With DFT-LDA, we obtain for a free-standing 2D crystal of HfSe$_{2}$ (hafnium diselenide) (No. 194) (2 monolayers) a calculated E$_{g}$ of 0.42 eV. In experiments on bulk HfSe2 (P-3m1), the band gap is 1.1 eV. Calculations on a (110) film of HfNiSi (about 10 Å thick (on the ordered crystal's own axes), with V for the outermost Hf) with DFT (PBEsol) yield a largest on-site spin moment of 1.093 μB. With DFT (PBEsol), we obtain for a neutral O vacancy (4-fold site) in Sr2RuNbO6 (I4/m) (30-atom cell) an average displacement of first-nearest-neighbor atoms away from the defect site of -0.079 Å and a max. displacement of host atoms of 0.194 Å. With MACE-MPA-0 (machine-learned potential), we obtain for Ni$_{3}$Te$_{4}$ (No. 12) a ΔH$_{f}$ of -0.24 eV atom⁻¹. With DFT (PBEsol), we obtain for the neutral Ga$_\text{Au}$ defect in AuInGa (No. 216) (supercell of 24 atoms) a density of states N(E) averaged over approximately E$_{F}$ ± 0.4 eV of 0.326 states/eV per atom. With DFT (PBEsol), we obtain for the F$_\text{N}$ defect (site 3 of 5) in ordered Ta$_{0.2}$Nb$_{0.8}$N (No. 38) (doped with 20% fluorine) a density of states N(E) averaged over approximately E$_{F}$ ± 0.4 eV of 0.312 states/eV per atom. With DFT (PBE), we obtain for the (110) facet of Ta$_{2}$O$_{5}$ (tantalum pentoxide) (No. 65) (t$_{film}$ = 7.3 Å) an electron affinity of 3.94 eV. In experiments on Ta2O5 (phase not stated), the electron affinity is 3.3 eV. Calculations on a (11-20)-oriented ordered InAs$_{0.5}$P$_{0.5}$ surface (No. 156) (t$_{film}$ = 4.2 Å) with DFT (PBEsol) yield an electron affinity of 3.63 eV. Calculations on a (11-20)-oriented ordered Mg$_{0.5}$Cd$_{0.5}$S$_{0.5}$Se$_{0.5}$ surface (No. 156) (t$_{film}$ = 6.3 Å) with MACE-MPA-0+D3(BJ) (machine-learned potential) yield a surface energy γ of 0.58 J m-2. With DFT-LDA, we obtain for a film, in (11-20) orientation, of MoC (molybdenum monocarbide) (t ≈ 7 Å, outermost C atoms replaced with Ge) an electron work function of 4.91 eV. With PBE+D3(BJ), we obtain for a sheet of In4Se3S (Cm) (1 layer) (remark: doubtful) an electron affinity of 4.32 eV. With PW91, we obtain for ordered Sc$_{0.5}$Ga$_{0.5}$N (No. 59) (remark: doubtful: it includes the strain energy of another functional's geometry) a ΔH$_{f}$ of -0.97 eV atom⁻¹. Calculations on the neutral Vac$_\text{Pd}$ defect in CdI2-type palladium ditelluride (supercell of 27 atoms) with DFT (r2SCAN) yield a density of states N(E) averaged over approximately E$_{F}$ ± 0.4 eV of 0.449 states/eV per atom. With DFT (PBE), we obtain for a (10-10)-oriented Na$_{2}$MgSn surface (No. 194) (t$_{film}$ = 13.0 Å) an electron work function of 3.27 eV. Calculations on a (0001)-oriented hcp technetium surface (No. 194) (t$_{film}$ = 4.4 Å) with DFT (PBEsol) yield a calculated E$_{g}$ of 0.00 eV. In the lab, bulk Tc (hcp, P63/mmc) shows a band gap of 0 eV (a metal, no gap). Calculations on a free-standing 2D crystal of matlockite-type PbFI (2 monolayers) with HSE06@PBE yield a calculated minimum direct band gap of 2.816 eV. Calculations on ordered Sn$_{1.5}$Ge$_{0.5}$HfN$_{4}$ (No. 6) with DFT (PBEsol) yield a conduction-band effective mass of 0.24 mₑ. Calculations on the (110) facet of AlSb (aluminum antimonide) (No. 216) (t$_{film}$ = 6.5 Å) with DFT (r2SCAN) yield an ionisation energy of 5.16 eV. Experimentally, it has an ionisation energy of 5.22 eV (single crystal, (110) face, 2e+17 carriers per cm³, 300 K, p-type, photoemission threshold). Calculations on a neutral Ta-on-Te antisite (next to 3 Ta) in TiTaTe4 (P-3m1) (24-atom cell) with vdW-DF-C09 yield a density of states N(E) averaged over approximately E$_{F}$ ± 0.4 eV of 0.575 states/eV per atom. Calculations on a (11-20)-oriented LuLa surface (No. 187) (t$_{film}$ = 5.3 Å) with DFT (PBEsol) yield a surface energy γ of 1.00 J m-2. With DFT (PBE), we obtain for PtNi$_{3}$Si$_{8}$ (No. 123) a unit cell dimension a of 3.936 Å and a lattice parameter c of 10.97 Å. Calculations on Sn2SeTe (P21/m) with r2SCAN+rVV10 yield a unit cell dimension a of 9.328 Å, a lattice parameter b of 4.282 Å, a lattice parameter c of 12.84 Å, a theoretical density of 6.173 g/cm^3, an average distance from each atom to its closest neighbor of 2.835 Å and an angle β between the conventional lattice vectors a and c of 111.3 °. Calculations on the (110) facet of CaB$_{6}$ (calcium hexaboride) (No. 221) (t$_{film}$ = 14.6 Å) with DFT (PBEsol) yield a surface energy γ of 3.12 J m-2. With DFT-LDA, we obtain for In2Ga2AlPAs4 (Cm) (remark: doubtful: it includes the strain energy of another functional's geometry) a ΔH$_{f}$ of -0.30 eV atom⁻¹. With RPBE, we obtain for a (010)-oriented PdCuSn$_{2}$ surface (No. 58) (t$_{film}$ = 10.6 Å) (remark: doubtful) a density of states N(E) averaged over approximately E$_{F}$ ± 0.2 eV of 0.506 states/eV per atom. Calculations on the neutral Sn$_\text{Si}$ defect (next to 3 C) in ordered SnSi$_{1.5}$Ge$_{0.5}$C$_{2}$ (No. 8) (supercell of 30 atoms) with DFT (PBEsol) yield a density of states N(E) averaged over approximately E$_{F}$ ± 0.4 eV of 0.117 states/eV per atom. With rVV10, we obtain for the (100) surface of RuB2 (Pmmn) (4.3 Å film) an electron work function of 5.09 eV. Calculations on a (110)-oriented B2 TiZn surface (No. 221) (t$_{film}$ = 10.9 Å) with optB88-vdW yield a surface energy γ of 1.98 J m-2. With PET-OMAD-S+D3(BJ) (machine-learned potential), we obtain for Si2GeS6 (C2) a bulk modulus B$_{0}$ of 37 GPa. Calculations on a (010)-oriented Na$_{2}$CoGaO$_{4}$ surface (No. 12) (t$_{film}$ = 5.9 Å) with hybrid DFT (HSE06) yield a calculated minimum direct band gap of 3.019 eV. With PET-MAD-S 1.6+D3(BJ) (machine-learned potential), we obtain for ordered Al$_{0.125}$In$_{0.125}$Ga$_{0.75}$P$_{0.5}$As$_{0.5}$ (No. 1) a cell volume per atom of 21.8 Å^3/atom. With DFT (r2SCAN), we obtain for Cd$_{3}$Hg$_{3}$S$_{3}$TeSe$_{2}$ (No. 157) a ΔH$_{f}$ of -0.49 eV atom⁻¹.